[r2SCAN+rVV10] Hf4WMoTe4 (space group Cmmm, orthorhombic): calculated band gap = 0.0 eV
[r2SCAN+rVV10] NdAsSe (space group Imm2, orthorhombic) (remark: 4f levels left out): calculated band gap = 0.2 eV
[r2SCAN] BiB3O6 (space group Pca21, orthorhombic): calculated band gap = 4.5 eV; vs experimental value: BiB3O6 (C2): band gap = 4.55 eV (single crystal)
[r2SCAN+U] CaNi2O4 (space group Pnma): calculated band gap = 0.0 eV